First-principles data

CrSnF4 (space group R3) by DFT (PBE) → E_form -2.2 eV atom⁻¹
LiZnP (space group F-43m) by LAK → average volume per atom 16 Å^3/atom; vs observed: volume 16.08 Å³/atom (diffraction)
orthorhombic MgCuP (space group Pnma, #62) by HSEsol → magnetic moment 0.0 μ_B/atom
CsReO4 (space group Pnma) by r2SCAN meta-GGA → magnetic moment 0.0 μ_B/atom
CaTa2O6 (space group Pnma) by r2SCAN meta-GGA → driving force (−ΔE) for reaction with solid Si 0.68 eV per Si atom, first-step mass gain due to Si uptake 20.9 %
tetragonal CoMn3Te4 (space group P-42m, #111) by r²SCAN+rVV10 (remark: the magnetic order is undecided) → magnetic moment 0.0 μ_B/atom
triclinic HSi2O3Cl (space group P1, #1) by optB86b-vdW → magnetic moment 0.0 μ_B/atom
tetragonal Tl5Te2I (space group I4/mcm, #140) by r²SCAN+rVV10 → E_form -0.5 eV atom⁻¹; vs observed: formation enthalpy -301.1 kJ/mol (298 K, EMF)
Tl3Sb2Br9 (space group P321) by DFT (PBE) → calculated bandgap 2.0 eV
calcite CaCO3 (space group R-3c) by an optimally tuned hybrid → calculated bandgap 9.3 eV
Sn4Ta2O9 (space group P3m1) by r²SCAN+rVV10 → calculated bandgap 2.3 eV
Y2Pt2In (space group P4/mbm) by DFT (PBE) → ρ 10.14 g cm⁻³, energy above the convex hull of competing phases 23 meV/atom, cohesive energy E_c 5.44 eV atom⁻¹, DOS(E_F) 0.63 per eV per atom
Ti3AsH (space group Cmcm) by r2SCAN meta-GGA → E_form -0.7 eV atom⁻¹
hexagonal CeCo4B (space group P6/mmm, #191) by DFT (PBE) → average volume per atom 12 Å^3/atom; vs observed: volume 12.53 Å³/atom (diffraction)
RbP3O8 (space group P1) by r2SCAN meta-GGA → E_form -2.2 eV atom⁻¹
orthorhombic titanium(III) oxychloride (TiOCl) (space group Pmmn, #59) by r²SCAN+rVV10 → average volume per atom 17 Å^3/atom; vs observed: volume 17.06 Å³/atom (diffraction)